First-principles data

| Compound | Space group | measured | Theory | Remark | Result |
|---|---|---|---|---|---|
| B3 AlP | - | - | GFN1-xTB (tight binding) | - | shear modulus (Hill average) 37.87 GPa; Young's modulus (Hill average) 96.12 GPa; elastic constant C11 102.6 GPa; elastic constant C12 52.73 GPa; elastic constant C44 50.13 GPa; Poisson's ratio (Hill average) 0.269 |
| rutile SnO₂ | - | shear modulus 98 GPa (polycrystal, 293 K), Young's modulus 263 GPa (298 K), C11 261.7 GPa (cassiterite (rutile structure), 298 K), C12 177.2 GPa (cassiterite (rutile structure), 298 K), C13 155.5 GPa (cassiterite (rutile structure), 298 K), C33 449.6 GPa (single crystal) | CHGNet 0.3.0 (machine-learned potential) | - | shear modulus (Hill average) 55.15 GPa; Young's modulus (Hill average) 147.1 GPa; elastic constant C11 171.3 GPa; elastic constant C12 132.2 GPa; elastic constant C13 112.3 GPa; elastic constant C33 296.1 GPa |
| AlBaSi | P6̄m2 | - | PET-MAD-S 1.6 (machine-learned potential) | - | shear modulus (Hill average) 40.73 GPa; Young's modulus (Hill average) 98.20 GPa; elastic constant C11 124.5 GPa; elastic constant C12 33.31 GPa; elastic constant C13 24.58 GPa; elastic constant C33 92.78 GPa |
| alpha-LaC₂ | - | - | PET-OMat-S (machine-learned potential) | - | shear modulus (Hill average) 30.37 GPa; Young's modulus (Hill average) 81.89 GPa; elastic constant C11 126.5 GPa; elastic constant C12 71.74 GPa; elastic constant C13 26.83 GPa; elastic constant C33 344.2 GPa |
| Hg₇MgO₈ | P3m1 | - | SevenNet-0 (machine-learned potential) | - | shear modulus (Hill average) 11.86 GPa; Young's modulus (Hill average) 33.95 GPa; elastic constant C11 91.98 GPa; elastic constant C12 68.31 GPa; elastic constant C13 77.14 GPa; elastic constant C33 137.1 GPa |
| Al₈As₇Bi | Pmm2 | - | PET-OMat-S (machine-learned potential) | - | shear modulus (Hill average) 37.13 GPa; Young's modulus (Hill average) 92.92 GPa; Poisson's ratio (Hill average) 0.251; longitudinal speed of sound in a polycrystal 5.286 km/s; transverse speed of sound in a polycrystal 3.046 km/s; elastic Debye temperature 346.1 K |
| Ni₂Pd₂GeSi₃ | Pm | - | SevenNet-l3i5 (machine-learned potential) | - | shear modulus (Hill average) 34.57 GPa; Young's modulus (Hill average) 96.30 GPa; Poisson's ratio (Hill average) 0.393; longitudinal speed of sound in a polycrystal 5.219 km/s; transverse speed of sound in a polycrystal 2.193 km/s; elastic Debye temperature 305.9 K |
| AlGaInSb₃ | P3m1 | - | LDA | doubtful | shear modulus (Hill average) 25.52 GPa; Young's modulus (Hill average) 65.79 GPa; elastic constant C11 86.91 GPa; elastic constant C12 40.18 GPa; elastic constant C13 27.74 GPa; elastic constant C33 103.2 GPa |
| Mg₆S₄SeTe | P3m1 | - | PET-OMat-S (machine-learned potential) | - | shear modulus (Hill average) 16.81 GPa; Young's modulus (Hill average) 45.12 GPa; elastic constant C11 71.81 GPa; elastic constant C12 38.22 GPa; elastic constant C13 31.61 GPa; elastic constant C33 80.89 GPa |
| Cu₃Co₅Fe₂ | P3m1 | - | SevenNet-0 (machine-learned potential) | - | shear modulus (Hill average) 40.58 GPa; Young's modulus (Hill average) 109.0 GPa; elastic constant C11 178.7 GPa; elastic constant C12 99.52 GPa; elastic constant C13 65.77 GPa; elastic constant C33 225.2 GPa |
| AlTlPAs | Pmn2₁ | - | PET-OMat-S (machine-learned potential) | - | shear modulus (Hill average) 26.40 GPa; Young's modulus (Hill average) 68.55 GPa; Poisson's ratio (Hill average) 0.298; longitudinal speed of sound in a polycrystal 4.097 km/s; transverse speed of sound in a polycrystal 2.197 km/s; elastic Debye temperature 247.9 K |
| cubic SnBaO₃ | - | shear modulus 99.9 GPa (cubic, ceramic, 298 K, about 95% dense), Young's modulus 244 GPa (ceramic, 298 K, 95% dense) | LDA | - | shear modulus (Hill average) 103.8 GPa; Young's modulus (Hill average) 257.3 GPa; elastic constant C11 309.6 GPa; elastic constant C12 91.72 GPa; elastic constant C44 100.5 GPa |
| ZnHg₇Se₃Te₅ | R3m | - | PET-OMAD-S (machine-learned potential) | - | shear modulus (Hill average) 12.88 GPa; Young's modulus (Hill average) 35.23 GPa; elastic constant C11 65.95 GPa; elastic constant C12 35.13 GPa; elastic constant C13 31.03 GPa; elastic constant C33 73.13 GPa |
| HfTaSi2 | Pmmm | - | MACE-MPA-0 (machine-learned potential) | - | shear modulus (Hill average) 54.14 GPa; Young's modulus (Hill average) 144.3 GPa; Poisson's ratio (Hill average) 0.333; longitudinal speed of sound in a polycrystal 4.554 km/s; transverse speed of sound in a polycrystal 2.281 km/s; elastic Debye temperature 298.8 K |
| Hf3Si3N8 | R3 | - | PET-OMat-S (machine-learned potential) | - | shear modulus (Hill average) 78.21 GPa; Young's modulus (Hill average) 202.1 GPa; elastic constant C11 233.2 GPa; elastic constant C12 99.07 GPa; elastic constant C13 114.1 GPa; elastic constant C33 379.1 GPa |
| TaNbN2 | P3m1 | - | PET-OMAD-S (machine-learned potential) | - | shear modulus (Hill average) 118.9 GPa; Young's modulus (Hill average) 314.9 GPa; elastic constant C11 423.8 GPa; elastic constant C12 165.2 GPa; elastic constant C13 282.1 GPa; elastic constant C33 418.2 GPa |
| RbH₂PO₃Te | Cm | - | MACE-MPA-0 (machine-learned potential) | - | shear modulus (Hill average) 8.59 GPa; Young's modulus (Hill average) 22.23 GPa; Poisson's ratio (Hill average) 0.293; longitudinal speed of sound in a polycrystal 3.030 km/s; transverse speed of sound in a polycrystal 1.639 km/s; elastic Debye temperature 203.8 K |
| WSSe | P-3m1 | - | GFN1-xTB (tight binding) | - | shear modulus (Hill average) 35.96 GPa; Young's modulus (Hill average) 89.05 GPa; elastic constant C11 194.4 GPa; elastic constant C12 32.29 GPa; elastic constant C13 15.52 GPa |
| Janus SnSSe | P3m1 | - | PET-OMat-S+D3(BJ) (machine-learned potential) | - | shear modulus (Hill average) 19.98 GPa; Young's modulus (Hill average) 50.51 GPa; elastic constant C11 112.0 GPa; elastic constant C12 31.28 GPa; elastic constant C13 15.63 GPa; elastic constant C33 32.94 GPa |
| CuMg₄O₅ | I4/m | - | MACE-MPA-0 (machine-learned potential) | - | shear modulus (Hill average) 80.06 GPa; Young's modulus (Hill average) 205.1 GPa; elastic constant C11 241.7 GPa; elastic constant C12 113.6 GPa; elastic constant C13 111.3 GPa; elastic constant C33 248.2 GPa |
| AlRhCo₂ | Immm | - | PET-OMat-S (machine-learned potential) | - | shear modulus (Hill average) 78.58 GPa; Young's modulus (Hill average) 206.4 GPa; Poisson's ratio (Hill average) 0.313; longitudinal speed of sound in a polycrystal 5.905 km/s; transverse speed of sound in a polycrystal 3.078 km/s; elastic Debye temperature 443.0 K |
| AlInTi₄N₂ | P6̄m2 | - | MACE-MPA-0 (machine-learned potential) | - | shear modulus (Hill average) 97.16 GPa; Young's modulus (Hill average) 239.2 GPa; elastic constant C11 273.3 GPa; elastic constant C12 76.75 GPa; elastic constant C13 79.78 GPa; elastic constant C33 318.6 GPa |
| ScInSi2O7 | C2 | - | SevenNet-l3i5 (machine-learned potential) | - | shear modulus (Hill average) 63.90 GPa; Young's modulus (Hill average) 168.2 GPa; Poisson's ratio (Hill average) 0.316; longitudinal speed of sound in a polycrystal 7.638 km/s; transverse speed of sound in a polycrystal 3.958 km/s; elastic Debye temperature 574.0 K |
| In₂Sb₂S₃Te₃ | Cm | - | PET-OMat-S+D3(BJ) (machine-learned potential) | - | shear modulus (Hill average) 15.14 GPa; Young's modulus (Hill average) 39.79 GPa |